Computed values

Compound & Space group & System & Functional & Remark & Highest Γ-point phonon frequency [cm-1] & measured \\
\hline
L12 trinickel silicide & - & +2% (001) biaxial strain & GFN1-xTB (tight binding) & without LO-TO splitting & 155 & - \\
SrFeZrTiO6 & F-43m & - & PET-OMat-S (machine-learned potential) & without LO-TO splitting & 855 & - \\
trigonal Pb$_{2}$CdS$_{2}$Se & P3m1 & - & PET-OMAD-S (machine-learned potential) & without LO-TO splitting & 227 & - \\
orthorhombic KYPt$_{2}$Bi$_{2}$ & Pmm2 & - & PET-MAD-S 1.6 (machine-learned potential) & without LO-TO splitting & 207 & - \\
cubic zinc sulfide & - & -1% (111) biaxial strain & Stillinger-Weber (force field) & without LO-TO splitting & 479 & unstrained ZnS (F-43m): highest zone-centre phonon = 277.5 cm⁻¹ (16 K, Raman scattering) \\
CoN & F-43m & -1.2% uniaxial strain along [111] & PBE & without LO-TO splitting & 620 & - \\
ZrSe2 & P-3m1 & - & LDA & without LO-TO splitting & 255 & - \\
rhombohedral zinc metastannate & R3m & - & LDA & without LO-TO splitting & 588 & - \\
rhombohedral GaBP$_{2}$ & R3m & -3% (0001) biaxial strain & PBEsol & without LO-TO splitting & 723 & - \\
orthorhombic TiZr$_{2}$WSi$_{4}$ & Pmm2 & - & MACE-MPA-0 (machine-learned potential) & without LO-TO splitting & 343 & - \\
tetragonal niobium phosphide & I4$_{1}$md & - & LAK & without LO-TO splitting & 383 & highest zone-centre phonon = 389.2 cm⁻¹ (non-centrosymmetric body-centred tetragonal (NbAs type), single crystal, 300 K, polarized micro-Raman) \\
anatase TiO2 & I41/amd & +2% biaxial strain in the (001) plane & PBEsol & without LO-TO splitting & 575 & unstrained TiO2 (anatase, I41/amd): highest zone-centre phonon = 639 cm⁻¹ (powder, Raman) \\
orthorhombic CuGaSSe & Pmm2 & - & PET-MAD-S 1.6 (machine-learned potential) & without LO-TO splitting & 317 & - \\
WZ indium phosphide & - & - & LDA & without LO-TO splitting & 336 & InP (zinc blende (B3), F-43m): highest zone-centre phonon = 306.9 cm⁻¹ (confocal micro-Raman) \\
tetragonal ordered Zn$_{0.25}$Cd$_{0.75}$Se & I$\bar{4}$2m & -2.4% [110] uniaxial strain & PBE+D3(BJ) & without LO-TO splitting & 198 & - \\
MgCuO2 & P-6m2 & - & PBE & without LO-TO splitting & 522 & - \\
Sr2HfNbO6 & P4/mmm & - & PBEsol & without LO-TO splitting & 750 & - \\
rhombohedral Ba$_{2}$LaTaO$_{6}$ & R$\bar{3}$ & +3% (0001) biaxial strain & PET-OMAD-S (machine-learned potential) & without LO-TO splitting & 709 & - \\
B2 nickel monoaluminide & Pm$\bar{3}$m & -2% [111] uniaxial strain & PBE & without LO-TO splitting & 320 & - \\
rhombohedral scandium aluminate & R3c & - & PBEsol & without LO-TO splitting & 700 & - \\
hexagonal ThRh$_{2}$ & P6$_{3}$/mmc & at 1.5 GPa & r2SCAN & without LO-TO splitting & 150 & - \\
tetragonal zinc silicon arsenide & I$\bar{4}$2d & lattice parameters set to CdSiAs$_{2}$ values & LDA & without LO-TO splitting & 355 & - \\
trigonal ordered Ga$_{0.5}$Al$_{0.5}$N & P3m1 & - & MACE-MPA-0 (machine-learned potential) & without LO-TO splitting & 698 & - \\
Al5P4As & I-4 & - & PET-OMat-S+D3(BJ) (machine-learned potential) & without LO-TO splitting & 439 & - \\